DFT results

| formula | space group | case | functional | remark | result | experiment |
|---|---|---|---|---|---|---|
| W3VCrN5 | R3m | - | GGA-PBEsol | not the ground state | density of states N(E) averaged over approximately EF ± 0.2 eV 0.584 states/eV per atom; spin polarization near the Fermi level 15.26 %; highest spin moment of any atom 2.369 μB | - |
| Ag5PO4F2 | Amm2 | -1.5% uniaxial strain along [100] | HSE06 hybrid DFT | - | theoretical band-gap energy 1.55 eV | - |
| ordered YSc0.5Al0.5N2 | Cmmm | - | GGA-PBEsol | - | incompressibility 179 GPa | - |
| Cd3HfSe2Br6 | P21/c | - | HSE06 hybrid DFT | - | theoretical minimum direct band gap 3.324 eV | - |
| Sr2Co3O5 | Cmmm | - | DFT-LDA | doubtful: it includes the strain energy of another functional's geometry | formation energy from the elements -1.91 eV/atom | - |
| Sr2RuAlO6 | Fm-3m | +2% biaxial strain in the (001) plane, other dimensions held | BEEF-vdW | not the ground state | magnetic moment 0.30 μB per atom | - |
| C12H16Cl4N2O6Pt | P-1 | at 8 GPa | rVV10 | doubtful: the cell isn't fully relaxed | volume per atom 8.7 Å³ per atom | C12H16Cl4N2O6Pt (P-1) at ambient pressure: volume 11.36 Å³/atom (173 K, diffraction) |
| Ba2MgF6 | I4/mmm | - | HSE06 hybrid DFT | - | volume per atom 15.0 Å³ per atom | - |
| Ir7Ge2Si2 | P3m1 | - | GGA-PBEsol | - | density of states N(E) averaged over approximately EF ± 0.4 eV 0.547 states/eV per atom | - |
| Li2Se | Pn-3m | - | HSE06 hybrid DFT | - | electron band mass 0.36 m0 | - |
| WRh3 | I4/mmm | - | r2SCAN meta-GGA | - | isotropic aggregate VS 3.356 km s⁻¹; θD from the mean sound velocity 460.6 K | - |
| cubic BZO | - | -3% biaxial strain parallel to (110) | TM | - | harmonic mean of the directional hole effective masses 1.263 m0; energy relative to the unstrained structure 29.57 meV atom⁻¹; average of the two in-plane principal stresses (tension taken as positive) -10.88 GPa | - |
| Ba2Pt2Au2BiAsSn2 | Pm | - | MACE-MPA-0 (machine-learned potential) | without LO-TO splitting | top zone-centre optical mode 172 cm-1 | - |
| MgCd2Zn2O5 | I-4m2 | -0.8% biaxial strain in the (001) plane | GGA-PBEsol | - | median photon energy of the optical transitions 3.991 eV; energy relative to the unstrained structure 0.455 meV atom⁻¹; average of the two in-plane principal stresses (tension taken as positive) -0.620 GPa | - |
| Pt2Fe5Pd3 | P2/m | - | HSE06 hybrid DFT | - | magnetic moment 1.86 μB per atom | - |
| Cs2CuAuC4 | P4/mmm | - | r2SCAN meta-GGA | - | formation energy from the elements 0.11 eV/atom | - |